Simulation summary

| Crystal | Symmetry | System | Method | Result | lab value |
|---|---|---|---|---|---|
| Y10NiAl3 | P63/mmc, no. 194 | (30-31)-oriented surface | DFT-r2SCAN | E_surf 1.12 J/m^2 | - |
| hexagonal Laves phase ScFe2 | P63/mmc, no. 194 | - | DFT-r2SCAN | maximum local moment m_max 2.49 μB; μ_0M 0.91 T; spin polarization ratio at the Fermi energy (absolute value) 50 %; min(E_non-FM) − E_FM 102 meV per magnetic atom | net moment = 0.773 μB/atom (at 4 K, from magnetisation isotherms, on a powder) |
| RbAg3Te2 | P-1 | no spin | DFT-r2SCAN | atomic volume 29.0 Å³ per atom | RbAg3Te2 (C2/m): volume = 28.47 Å³/atom (diffraction) |
| C14 Laves phase ScTc2 | P63/mmc | (20-21) surface | DFT-r2SCAN | E_surf 2.45 J/m^2 | - |